{"compound": "Y2ZnCrO6", "space_group": "P21/c", "method": "PBE+U", "V/N [A^3/atom]": 11.4}
{"compound": "rock-salt zirconium mononitride", "space_group": "Fm-3m", "method": "SevenNet-0 (machine-learned potential)", "V/N [A^3/atom]": 12.3, "lab value": "volume = 11.99 Å³/atom (diffraction)"}
{"compound": "monoclinic Ni3Zn3Ge2", "space_group": "Pm", "method": "DFT (LDA)", "DOS near E_F (about ±0.2 eV) [states/eV per atom]": 0.390}
{"compound": "hexagonal CaHgOS", "space_group": "P63mc", "system": "-0.8% biaxial strain in the (0001) plane", "method": "DFT-r2SCAN", "cell length a [Å]": 3.821, "c-axis length [Å]": 12.46, "crystallographic density D_x [g/cm^3]": 6.089, "mean nearest-neighbour distance [Å]": 2.302, "shortest S–X distance (X in the first shell) [Å]": 2.593, "d_max from S to its first coordination shell [Å]": 2.593}